Q: What does GGA-PBEsol give for TaNb₂P₅ in Cmc2₁?
A: The density is 6.317 g/cm³, the mean distance to the nearest neighbour is 2.344 Å, the lattice constant a is 4.901 Å, the lattice constant b is 10.49 Å, the lattice constant c is 10.67 Å and the mean distance from the P site to its first shell of neighbours is 2.445 Å.

Q: What does HSE give for ordered Mg₀.₇₅Zn₀.₂₅Te in R-3m?
A: The formation energy is -0.77 eV per atom.

Q: What does HSE give for AgAlSe2 in P42/m?
A: The calculated band gap is 3.42 eV.
When AgAlSe2 (I-42d) is measured, the band gap is 2.55 eV.

Task: estimate the GGA-PBEsol result for GaAl₄As₃Bi₂ in R3m.
Answer: elastic constant C44 25.87 GPa, Poisson's ratio (Hill average) 0.284, longitudinal speed of sound in a polycrystal 4.262 km/s, transverse speed of sound in a polycrystal 2.342 km/s and elastic Debye temperature 261.8 K

Q: What does r²SCAN give for RuPt₅ in Cmmm?
A: The density is 19.88 g/cm³, the mean distance to the nearest neighbour is 2.742 Å, the lattice constant a is 3.896 Å, the lattice constant b is 11.81 Å, the lattice constant c is 3.909 Å and the mean distance from the Pt site to its 12 nearest neighbours is 2.771 Å.

Q: What does r²SCAN give for AgAlO₂ in P6₃/mmc?
A: The volume is 11.0 Å³ per atom.
As measured, it has a volume of 11.09 Å³/atom (diffraction).

Task: estimate the optB88-vdW result for PbSn₃Te₂Se₂ in Cmmm (remark: doubtful: the cell and its end members may not have kept one structure).
Answer: energy of mixing from PbSn3Te4 and PbSn3Se4 in the Cmmm structure 37.71 meV/atom

Task: estimate the GGA-PBEsol result for MgRh₂PdB in P4/mmm.
Answer: phonon-limited resistivity at 300 K 40.2 μΩ cm

Task: estimate the r²SCAN result for Hf₃PbO₈ in Immm (-3% (001) biaxial strain, out-of-plane dimension fixed).
Answer: mean distance to the nearest neighbour 2.049 Å, shortest distance from Hf to its first shell of neighbours 2.033 Å and longest distance from Hf to its first shell of neighbours 2.067 Å

Task: estimate the HISS result for Ag₂Te₂Se in C2/m.
Answer: density of states within about 0.2 eV of the Fermi level 0.334 states/eV per atom

Task: estimate the SevenNet-l3i5 (machine-learned potential) result for TaPd₅ in Cmmm.
Answer: formation energy -0.41 eV per atom

Task: estimate the r²SCAN+SOC result for ZrAuMg₄ in P6/mmm.
Answer: density of states within about 0.2 eV of the Fermi level 0.431 states/eV per atom

Task: estimate the PBEsol+DMFT result for CaNb₂Pt₂ in I4/mmm.
Answer: largest lasting moment of a d shell in the paramagnet 0.222 μB, largest instantaneous moment of a d shell 1.788 μB and mass enhancement of the quasiparticles 1.130

Task: estimate the OFR2 result for Y₂Ir₂Zn in Immm.
Answer: density of states within about 0.2 eV of the Fermi level 0.491 states/eV per atom

Q: What does PBEsol+DMFT give for Ta₂W₄Ti in R-3m?
A: The largest lasting moment of a d shell in the paramagnet is 0.243 μB, the largest instantaneous moment of a d shell is 1.607 μB and the mass enhancement of the quasiparticles is 1.067.

Task: estimate the MS1 result for ordered NaBr₀.₅Cl₀.₅ in Cmmm.
Answer: formation energy -1.77 eV per atom

Q: What does HSE give for AgCuAl₂S₄ in I-42m (at the lattice parameters of AgCuAl₂Se₄)?
A: The calculated smallest direct gap is 2.050 eV.

Q: What does LDA (VWN) give for beta-HgS in F-43m ((001) biaxial strain, ε = +3%)?
A: The calculated band gap is 0.00 eV.
In experiments on HgS (F-43m), the optical gap is 0.54 eV (film, absorption edge from transmission and reflection).

Task: estimate the BLYP result for Zr3CN in R-3.
Answer: density of states within about 0.2 eV of the Fermi level 0.770 states/eV per atom

Q: What does HSE give for MgCoO₂ in P4/mmm (remark: not the ground state)?
A: The magnetic moment is 0.75 μB per atom.

Q: What does MACE-MPA-0 (machine-learned potential) give for Pb₃GeO₈ in R-3?
A: The shear modulus (Hill average) is 64.95 GPa, the Young's modulus (Hill average) is 170.7 GPa, the highest zone-centre vibration of the computed cell is 559.5 cm⁻¹, the Poisson's ratio (Hill average) is 0.314, the longitudinal speed of sound in a polycrystal is 5.087 km/s and the transverse speed of sound in a polycrystal is 2.650 km/s.

Q: What does r²SCAN give for ordered Sc₀.₅Ga₀.₅N in R3m?
A: The lowest optical phonon at the zone centre (negative if imaginary) is 77.29 cm⁻¹, the mean electronic relative permittivity is 6.071, the long-wavelength refractive index (mean over directions) is 2.464 and the birefringence (extraordinary less ordinary index) is -0.072.

Task: estimate the r²SCAN result for NaGeSb in P6₃mc (remark: doubtful: the gap is so narrow that the bands may be inverted).
Answer: hole mass (harmonic mean over directions) 0.297 m_e

Task: estimate the HISS result for BeCdSeTe in Pmm2 (+1.5% (100) biaxial strain, out-of-plane dimension fixed) (remark: without LO-TO splitting).
Answer: highest zone-center phonon 463 cm⁻¹

Task: estimate the HSE result for Al₂SSe₂ in C2/m.
Answer: calculated band gap 1.88 eV

Task: estimate the r²SCAN result for Ba3GeO5 in P-43m.
Answer: static dielectric constant 15.9

Q: What does GGA-PBEsol give for Cs₃Rb₃H₃Br₂Cl in Cm?
A: The bulk modulus is 11 GPa.

Q: What does HSE give for SrPbHgO₂ICl in Cm?
A: The formation energy is -1.48 eV per atom.

Q: What does vdW-DF-C09 give for AgH₄MoNS₄ in I-4?
A: The calculated smallest direct gap is 1.458 eV.

Q: What does r²SCAN give for FrRbK₂OCl₂ in I4mm?
A: The density is 3.428 g/cm³, the mean distance to the nearest neighbour is 2.863 Å, the lattice constant a is 5.162 Å, the lattice constant c is 17.22 Å and the mean distance from the Cl site to its 9 nearest neighbours is 3.560 Å.

Q: What does WC give for sphalerite ZnTe (sheared by +2.25% between the [110] and [001] axes)?
A: The energy relative to the unstrained cell is 1.429 meV/atom and the shear stress is 0.724 GPa.

Q: What does PBEsol+D3 give for ordered HgGa₀.₅Al₀.₅ in C2/m (at the lattice parameters of Zn₂GaAl)?
A: The density of states within about 0.2 eV of the Fermi level is 0.300 states/eV per atom and the mean Fermi velocity is 12.73 10⁵ m/s.